Computed values

According to DFT (PBEsol), La4ScAlLu2O12 (Cm) (remark: doubtful: it includes the strain energy of another functional's geometry) has an enthalpy of mixing ΔH_mix from the Pm end members La2ScLuO6 and La2AlLuO6 of 6.953 meV per atom.
According to DFT (PBEsol), monoclinic NbW2MoSi8 (P2/m) has a mean density of states in a window of roughly ±0.4 eV centred on E_F of 0.206 states/eV per atom.
Experiment gives SiC (R3m) a volume of 10.35 Å³/atom (diffraction). At the MACE-MPA-0 (machine-learned potential) level, 4H-silicon carbide shows an average volume per atom of 10.6 Å³/atom.
At the MACE-MPA-0 (machine-learned potential) level, rhombohedral BiAlO3(11-20) (R3c) (5.4 Å film) shows a surface energy per unit area of 0.47 J/m².
According to DFT-LDA, the (100) surface of TiBrCl (P4/nmm) (6.6 Å film) has a mean NN distance of 2.571 angstrom, a slab thickness between the outermost nuclei of 5.002 angstrom and a minimum distance between any two atoms of 2.448 angstrom.
According to SevenNet-l3i5 (machine-learned potential), monoclinic Rb2N2O3Se3 (Pm) has a maximum zone-centre phonon frequency ω_max of the modelled cell of 1474 1/cm.
According to DFT (PBE), B on the Si site (BSi) in α-quartz silica (1 in 9) has a total magnetization of the cell of 1 μB and a largest on-site spin moment of 0.183 μB.
As measured, BaCuP (P63/mmc) has a = 4.239 Å (X-ray diffraction). At the r2SCAN meta-GGA level, hexagonal BaCuP (P6_3/mmc) shows a lattice parameter along the a axis of 4.192 angstrom and a lattice parameter c of 9.194 angstrom.
According to DFT-LDA, Ti4CS (F222) has a mean density of states in a window of roughly ±0.4 eV centred on E_F of 0.652 states/eV per atom.
According to DFT (PBEsol), a neutral O vacancy (VO) (site 2 of 4) in monoclinic CaZrTa2O8 (C2) (24-atom cell) has a mean radial displacement of the defect's first coordination shell (positive outward) of 0.002 angstrom and a greatest distance moved by any host atom of 0.203 angstrom.
According to SCAN, a neutral In vacancy in InGaO3 (R-3) (40-atom cell) has a total magnetization of the cell of 3 μB and a largest on-site spin moment of 0.563 μB.
At the DFT (PBEsol) level, monoclinic InAl3N3P (Cm) shows a lattice parameter along the a axis of 12.58 angstrom, a b of 3.321 angstrom and a lattice parameter c of 6.417 angstrom.